DFT results

Q: What does r2SCAN meta-GGA give for KTiW2Si6N12 in P-62m?
A: The E_f is -1.16 eV atom⁻¹.

Task: estimate the HSEsol result for BiInO3 in Pna21.
Answer: E_f -1.41 eV atom⁻¹

Q: What does r2SCAN meta-GGA give for La12Ru36Si23B in P-6m2?
A: The E_f is -0.68 eV atom⁻¹.

Q: What does r2SCAN+U+rVV10 give for CuGeO3 in Pmmn?
A: The E_f is -1.42 eV atom⁻¹.

Task: estimate the r2SCAN meta-GGA result for CeBN2 in R-3c.
Answer: E_f -1.53 eV atom⁻¹

Task: estimate the r2SCAN meta-GGA result for Ti3Tc23Si3 in R3m.
Answer: E_f -0.26 eV atom⁻¹

Q: What does r2SCAN meta-GGA give for CaInN in Pmma?
A: The E_f is -0.58 eV atom⁻¹.

Q: What does r2SCAN meta-GGA give for Cs4SnSe4 in P-43n (no spin)?
A: The E_f is -1.25 eV atom⁻¹.

Q: What does r2SCAN meta-GGA give for LiGaSn in P6_3mc?
A: The E_f is -0.28 eV atom⁻¹.

Q: What does r2SCAN meta-GGA give for TiO2 in Pmmm?
A: The E_f is -3.26 eV atom⁻¹.
Experimentally, TiO2 (phase not stated) has a formation enthalpy of -939.7 kJ/mol (298.15 K).

Task: estimate the r2SCAN meta-GGA result for Mn4Al11 in P-1.
Answer: E_f -0.22 eV atom⁻¹
Experimentally, it has a formation enthalpy of -318.1 kJ/mol.

Q: What does r2SCAN meta-GGA give for KHf2N3 in P-3m1?
A: The E_f is -1.61 eV atom⁻¹.

Q: What does r2SCAN meta-GGA give for PbZn31S32 in P-43m?
A: The E_f is -0.95 eV atom⁻¹.

Task: estimate the r2SCAN meta-GGA result for NiAlSi in R-3m.
Answer: E_f -0.49 eV atom⁻¹

Task: estimate the HSE06+D3 result for CdInSbTe in R3m.
Answer: E_f -0.28 eV atom⁻¹

Task: estimate the r2SCAN+rVV10 result for In2TeSe in P-6m2.
Answer: E_f -0.53 eV atom⁻¹